DFT results

With GGA-PBEsol, we obtain for Cu<sub>3</sub>HfTa<sub>2</sub>Zn<sub>6</sub> (space group Cmm2) a density of states within about 0.4 eV of the Fermi level of 0.460 states/eV per atom, a shear modulus (Hill average) of 54.38 GPa, a Young's modulus (Hill average) of 143.8 GPa, a Poisson's ratio (Hill average) of 0.323, a longitudinal speed of sound in a polycrystal of 4.371 km/s and a transverse speed of sound in a polycrystal of 2.237 km/s.
With mBEEF, we obtain for Pd3In7 (space group Im-3m) (remark: doubtful) a density of states within about 0.4 eV of the Fermi level of 0.269 states/eV per atom.
With DFT-LDA, we obtain for NbMoSe5 (space group P21/m) (on the lattice of NbCrSe5) a density of states within about 0.4 eV of the Fermi level of 0.292 states/eV per atom.
With TM, we obtain for N<sub>2</sub>OTi<sub>3</sub> (space group C2/m) (same cell size and shape as Ti<sub>3</sub>C<sub>2</sub>O) a density of states within about 0.4 eV of the Fermi level of 0.464 states/eV per atom.
With DFT-LDA, we obtain for Sn<sub>3</sub>TaTe<sub>8</sub> (space group P-3m1) a density of states within about 0.4 eV of the Fermi level of 0.577 states/eV per atom.
With AM05, we obtain for InNi<sub>2</sub> (space group Pnma) (+1.5% [001] uniaxial strain) a density of states within about 0.4 eV of the Fermi level of 0.825 states/eV per atom.
With r²SCAN, we obtain for Cu<sub>3</sub>Fe (space group Cmcm) a density of states within about 0.4 eV of the Fermi level of 0.614 states/eV per atom and a largest spin moment on one atom of 3.105 μB.
With BEEF-vdW, we obtain for ordered GeS<sub>0.25</sub>Se<sub>1.5</sub>Te<sub>0.25</sub> (space group P3m1) (same cell size and shape as Pt<sub>4</sub>SSe<sub>6</sub>Te) a density of states within about 0.4 eV of the Fermi level of 0.450 states/eV per atom.
Calculations on PtSn<sub>2</sub>Te<sub>8</sub>V (space group P-3m1) with rev-vdW-DF2 yield a density of states within about 0.4 eV of the Fermi level of 0.655 states/eV per atom, a spin polarisation near the Fermi level of 30.52 % and a largest spin moment on one atom of 1.754 μB.
With SOGGA11, we obtain for C<sub>4</sub>Hf<sub>2</sub>MoSi (space group P3m1) (P3m1 chemical order, 30% hetero-pairs) a density of states within about 0.4 eV of the Fermi level of 0.345 states/eV per atom.
Calculations on ordered V<sub>3</sub>Al<sub>0.5</sub>Ga<sub>0.5</sub> (space group P-4m2) (-1% biaxial strain parallel to (001)) with r²SCAN yield a density of states within about 0.4 eV of the Fermi level of 1.188 states/eV per atom, a spin polarisation near the Fermi level of -12.55 % and a largest spin moment on one atom of 0.574 μB.
With HSE, we obtain for Ag<sub>2</sub>AsMn<sub>2</sub>S<sub>6</sub> (space group C2/m) (C2/m chemical order, 56% hetero-pairs) a density of states within about 0.4 eV of the Fermi level of 0.200 states/eV per atom and a spin polarisation near the Fermi level of 97.00 %.
Calculations on Al<sub>2</sub>In<sub>4</sub>N<sub>5</sub>Sb (space group P3m1) with DFT-LDA yield a density of states within about 0.4 eV of the Fermi level of 0.146 states/eV per atom.
Calculations on Au<sub>2</sub>Cr (space group I4/mmm) (+2.4% [001] uniaxial strain) with DFT-LDA yield a density of states within about 0.4 eV of the Fermi level of 0.740 states/eV per atom, a largest spin moment on one atom of 3.262 μB, an orbital moment of the most magnetic element of -0.044 μB, an energy relative to the unstrained cell of 3.872 meV/atom and a uniaxial stress, positive in tension of 3.310 GPa.
Calculations on ordered Sr<sub>0.5</sub>Ca<sub>0.5</sub>IrO<sub>3</sub> (space group C2/m) with GGA-PBEsol yield a density of states within about 0.4 eV of the Fermi level of 0.487 states/eV per atom, a spin polarisation near the Fermi level of -2.39 % and a largest spin moment on one atom of 0.282 μB.
With GGA-PBEsol, we obtain for Co<sub>3</sub>GeSi (space group Cmcm) (antiferromagnetic order between adjacent (100) planes) a density of states within about 0.4 eV of the Fermi level of 0.921 states/eV per atom, a largest spin moment on one atom of 0.001 μB and an energy relative to the ferromagnetic start of 13.09 meV per Co atom.
Calculations on In8RhU2 (space group No. 123) with GGA-PBEsol (remark: not the ground state) yield a density of states within about 0.4 eV of the Fermi level of 1.394 states/eV per atom, a spin polarisation near the Fermi level of 58.20 % and a largest spin moment on one atom of 2.154 μB. As measured, it has an ordered moment of 1.7 μB (single crystal, for U, single-crystal neutron diffraction).
With HSE, we obtain for CuMn<sub>7</sub>O<sub>8</sub> (space group P4/mmm) (remark: not the ground state) a density of states within about 0.4 eV of the Fermi level of 0.139 states/eV per atom, a spin polarisation near the Fermi level of 47.25 % and a largest spin moment on one atom of 4.420 μB.
With GGA-PBEsol, we obtain for In<sub>2</sub>Pt (space group I4/mcm) a density of states within about 0.4 eV of the Fermi level of 0.394 states/eV per atom.
Calculations on Ag<sub>4</sub>Co<sub>3</sub>IrTe<sub>8</sub> (space group R-3m) (-1% biaxial strain parallel to (0001)) with r2SCAN+SOC yield a density of states within about 0.4 eV of the Fermi level of 0.323 states/eV per atom.
With DFT-LDA, we obtain for GaSiTa<sub>4</sub>V<sub>6</sub> (space group P-3m1) a density of states within about 0.4 eV of the Fermi level of 1.056 states/eV per atom.
With rev-vdW-DF2, we obtain for VMo2TaSe8 (space group P3m1) (-0.75% uniaxial strain along [11-20]) a density of states within about 0.4 eV of the Fermi level of 0.330 states/eV per atom, a spin polarisation near the Fermi level of -8.88 %, a largest spin moment on one atom of 0.852 μB, an energy relative to the unstrained cell of 0.568 meV/atom and a uniaxial stress, positive in tension of -1.120 GPa.
With r²SCAN, we obtain for C12H12Cl4AuN2 (space group No. 2) (under 0.5 GPa) a density of states within about 0.4 eV of the Fermi level of 0.117 states/eV per atom.
With r2SCAN+SOC, we obtain for ordered Ba<sub>2.5</sub>Sr<sub>1.5</sub>CaZn (space group I4mm) (I4mm chemical order, 53% hetero-pairs) a density of states within about 0.4 eV of the Fermi level of 1.236 states/eV per atom.